B3LYP gives Ca1 O2 Zn1 (No. 152) a calculated widest DOS gap near the Fermi level EF of 4.290 eV and a calculated E_LUMO − E_HOMO of 4.290 eV.
hybrid DFT (HSE06) predicts that a substitutional bromine impurity at the chlorine site (Br_Cl) (site 1 of 3) in Cl4 W1 (No. 12) (1 of 24 replaced) (remark: doubtful) has a calculated widest DOS gap near the Fermi level EF of 1.068 eV.
hybrid DFT (HSE06) gives a substitutional selenium impurity at the sulfur site (Se_S) (next to 2 S) in K1 S3 Tl1 (No. 9) (1 of 24 replaced) a calculated widest DOS gap near the Fermi level EF of 1.769 eV and a calculated E_LUMO − E_HOMO of 1.769 eV.
LC-ωPBE gives a neutral native lithium interstitial (Li_i) in As1 Li3 (No. 194) (24 atoms/cell) (remark: doubtful) a calculated widest DOS gap near the Fermi level EF of 1.753 eV, a total magnetization of the cell of 0.500 μ_B and a maximum site-projected spin moment of 0.015 μ_B.
revPBE0 gives a substitutional arsenic impurity at the sulfur site (As_S) (site 2 of 2) in B2 Cu2 S3 Se1 (No. 5) (1 of 12 replaced) (remark: doubtful) a calculated widest DOS gap near the Fermi level EF of 1.604 eV.
r²SCAN0 gives a neutral selenium-on-tellurium antisite (Se_Te) (site 1 of 4) in Cd7 Mg1 Se4 Te4 (No. 156) (48 atoms/cell) a calculated widest DOS gap near the Fermi level EF of 2.067 eV and a calculated E_LUMO − E_HOMO of 2.067 eV.
HISS gives a neutral Se vacancy (site 2 of 3) in Mg2Zn4S3Se3 (Pm) (24-atom cell) a calculated widest DOS gap near the Fermi level EF of 2.440 eV and a calculated E_LUMO − E_HOMO of 2.440 eV.
hybrid DFT (HSE06) gives a neutral zinc monovacancy (V_Zn) (site 5 of 6) in Mg1 O7 Zn6 (No. 160) (42 atoms/cell) a calculated widest DOS gap near the Fermi level EF of 1.721 eV, a total magnetization of the cell of 2 μ_B and a maximum site-projected spin moment of 0.593 μ_B.
In experiments on MgBi2O6 (P42/mnm), the optical gap is 1.8 eV (diffuse reflectance). hybrid DFT (HSE06) predicts that MgBi2O6 (P42/mnm) has a calculated widest DOS gap near the Fermi level EF of 1.214 eV and a calculated E_LUMO − E_HOMO of 1.214 eV.
DFT (r2SCAN) predicts that a neutral selenium monovacancy (V_Se) (site 1 of 3) in Cd3 Se3 Te1 Zn1 (No. 25) (32 atoms/cell) has a calculated widest DOS gap near the Fermi level EF of 1.560 eV and a calculated E_LUMO − E_HOMO of 1.560 eV.
hybrid DFT (HSE06) predicts that Cl substituting for Br in CuGaBr4 (I-4) (1 in 20) has a calculated widest DOS gap near the Fermi level EF of 3.518 eV and a calculated E_LUMO − E_HOMO of 3.518 eV.
B1WC gives Al6 As1 P3 Sb2 (No. 156) a calculated widest DOS gap near the Fermi level EF of 0.976 eV and a calculated E_LUMO − E_HOMO of 0.976 eV.
GW (G0W0 from r²SCAN) predicts that C2 Cr1 O6 Rb1 (No. 148) has a calculated widest DOS gap near the Fermi level EF of 5.153 eV and a calculated E_LUMO − E_HOMO of 5.153 eV.
In the lab, undoped PbSe0.5Te0.5 (alloy, Fm-3m) shows a band gap of 0.3 eV (300 K, optical gap). hybrid DFT (HSE06) gives Sb substituting for Te in Pb2SeTe (Pmmn) (1 in 8) a calculated widest DOS gap near the Fermi level EF of 0.293 eV and a calculated E_LUMO − E_HOMO of 0.000 eV.
When undoped SrSnO3 (Pnma) is measured, the band gap is 4.1 eV. hybrid DFT (HSE06) predicts that P substituting for O (4-fold site) in SrSnO3 (Imma) (2.78% P) has a calculated widest DOS gap near the Fermi level EF of 1.693 eV, a calculated E_LUMO − E_HOMO of 1.693 eV, a total magnetization of the cell of 1 μ_B and a maximum site-projected spin moment of 0.361 μ_B.
SOGGA11-X gives K2 Se4 Sn1 Zr1 (No. 10) (remark: doubtful) a calculated widest DOS gap near the Fermi level EF of 2.002 eV and a calculated E_LUMO − E_HOMO of 2.002 eV.
In the lab, undoped Fe1 Si2 (β, Cmce) shows a band gap of 0.85 eV (direct, approximate). hybrid DFT (HSE06) gives a substitutional beryllium impurity at the silicon site (Be_Si) (site 1 of 2) in Fe1 Si2 (No. 64) (3.12% Be doping) (remark: doubtful: the moment doesn't fit the electron count, so bands are partly filled on this k-mesh) a calculated widest DOS gap near the Fermi level EF of 0.976 eV, a calculated E_LUMO − E_HOMO of 0.000 eV, a total magnetization of the cell of 1.252 μ_B and a maximum site-projected spin moment of 1.759 μ_B.
As measured, undoped Cu2 Mg1 S4 Si1 (Pmn21) has a band gap of 3.2 eV (powder, UV/Vis/NIR diffuse reflectance). DD-RSH-CAM gives a substitutional antimony impurity at the silicon site (Sb_Si) in Cu2 Mg1 S4 Si1 (No. 31) (1 of 4 replaced) (remark: doubtful) a calculated widest DOS gap near the Fermi level EF of 1.221 eV.
hybrid DFT (HSE06) gives Ge7Si (P21/m) a calculated widest DOS gap near the Fermi level EF of 0.505 eV and a calculated E_LUMO − E_HOMO of 0.505 eV.
hybrid DFT (HSE06) predicts that a substitutional arsenic impurity at the antimony site (As_Sb) in Ga4 Sb2 Se1 Sn1 (No. 121) (1 of 10 replaced) (remark: doubtful) has a calculated widest DOS gap near the Fermi level EF of 0.592 eV and a calculated E_LUMO − E_HOMO of 0.592 eV.
DFT (r2SCAN) gives a neutral Te interstitial in Li2PdTeO6 (R3) (40-atom cell) a calculated widest DOS gap near the Fermi level EF of 0.815 eV and a calculated E_LUMO − E_HOMO of 0.815 eV.
DFT (r2SCAN) predicts that a neutral arsenic monovacancy (V_As) in As2 Ca1 O8 Sn1 (No. 12) (48 atoms/cell) (remark: doubtful) has a calculated widest DOS gap near the Fermi level EF of 1.415 eV.
hybrid DFT (HSE06) gives a neutral titanium monovacancy (V_Ti) in Br1 I5 Rb2 Ti1 (No. 107) (36 atoms/cell) a calculated widest DOS gap near the Fermi level EF of 1.925 eV and a calculated E_LUMO − E_HOMO of 1.925 eV.
As measured, undoped ZnSiAs2 (I-42d) has a band gap of 1.7 eV. DFT (r2SCAN) gives a substitutional cobalt impurity at the zinc site (Co_Zn) in chalcopyrite ZnSiAs2 (1 of 8 replaced) a calculated widest DOS gap near the Fermi level EF of 0.576 eV and a calculated E_LUMO − E_HOMO of 0.576 eV.
hybrid DFT (HSE06) gives a substitutional titanium impurity at the indium site (Ti_In) in Al2 B1 In1 N4 (No. 111) (1 of 8 replaced) (remark: doubtful: the cells may differ in a second way, such as a distortion that only some of them made, so their differences needn't come from the stated change) a calculated widest DOS gap near the Fermi level EF of 3.119 eV and a calculated E_LUMO − E_HOMO of 0.000 eV.
hybrid DFT (HSE06) gives a substitutional hydrogen impurity at the oxygen site (H_O) (site 2 of 3) in Al4 Ba1 O8 Sr1 (No. 44) (6.25% H doping) a calculated widest DOS gap near the Fermi level EF of 3.546 eV, a calculated E_LUMO − E_HOMO of 1.672 eV, a total magnetization of the cell of 1 μ_B and a maximum site-projected spin moment of 0.119 μ_B.
r²SCAN+rVV10 predicts that Se10 Sn2 Ti1 Zr2 (No. 12) has a calculated widest DOS gap near the Fermi level EF of 0.309 eV and a calculated E_LUMO − E_HOMO of 0.309 eV.
hybrid DFT (HSE06) gives a substitutional carbon impurity at the sulfur site (C_S) (site 3 of 3) in wurtz-stannite Cu2HgSiS4 (12.5% C doping) a calculated widest DOS gap near the Fermi level EF of 0.936 eV and a calculated E_LUMO − E_HOMO of 0.936 eV.
revTPSS gives a neutral tellurium monovacancy (V_Te) (site 7 of 7) in ordered CdSe0.125Te0.875 (No. 160) (48 atoms/cell) a calculated widest DOS gap near the Fermi level EF of 0.701 eV and a calculated E_LUMO − E_HOMO of 0.701 eV.
r²SCAN+SOC predicts that Rb2KCu3As2 (R-3m) has a calculated widest DOS gap near the Fermi level EF of 1.611 eV and a calculated E_LUMO − E_HOMO of 1.611 eV.
SCAN0 gives Tl2PbHfS4 (C2/c) a calculated widest DOS gap near the Fermi level EF of 2.233 eV and a calculated E_LUMO − E_HOMO of 2.233 eV.
N12 gives a neutral chlorine monovacancy (V_Cl) (site 1 of 2) in Cl5 Cs2 Ni1 (No. 107) (32 atoms/cell) (remark: doubtful) a calculated widest DOS gap near the Fermi level EF of 0.469 eV.